First-principles data

## ZrIrGe (Pnma, No. 62)
DFT (PBE) results
bulk elastic modulus: 187 GPa

## S4N2 (P42nm, No. 102)
r2SCAN+D4 results
cell volume per atom: 20 A^3/atom

## Sr2Pb2GdCu3O8 (P4/mmm, No. 123)
r2SCAN meta-GGA results
total magnetic moment per atom: 0.0 Bohr magnetons per atom

## NaCaAu2Si2 (P-6m2, No. 187), spin-unpolarized
r2SCAN meta-GGA results
density: 7.36 g/cm3
cohesive energy of the solid: 3.72 eV/atom
N(E_F): 0.20 per eV per atom

## NiBe5B (P4/mmm, No. 123)
r2SCAN meta-GGA results
cell volume per atom: 8 A^3/atom

## CsS3 (P-1)
DFT (PBE) results
total magnetic moment per atom: 0.0 Bohr magnetons per atom

## Ag3Al2Te4I (I-4m2, No. 119)
r2SCANh results
cell volume per atom: 32 A^3/atom

## Li2Mn13Ge5 (R3m, No. 160)
DFT (PBE) results
density: 7.49 g/cm3
energy relative to competing phases: 35 meV/atom
cohesive energy of the solid: 3.72 eV/atom
N(E_F): 0.62 per eV per atom

## Ca2CrRuO6 (P21/c, No. 14)
r2SCAN meta-GGA results
enthalpy of formation: -2.4 eV/atom

## zinc-blende BP (F-43m)
HSE06 hybrid DFT results
computed smallest direct gap: 4.34 eV
experimental value: BP (F-43m): smallest direct gap = 4.25 eV (film, photo- and electroreflectance)

## CuCl (P63, No. 173)
r2SCAN meta-GGA results
total magnetic moment per atom: 0.0 Bohr magnetons per atom

## Eu3Cu2Be2P4 (P-3m1, No. 164)
r2SCAN meta-GGA results
maximum magnetic moment on an individual atom: 6.79 μB
saturation magnetization: 1.22 T
magnitude of the spin polarisation P at the Fermi energy: 93 %
energy advantage of parallel spin alignment over the best alternative arrangement: 1 meV per magnetic atom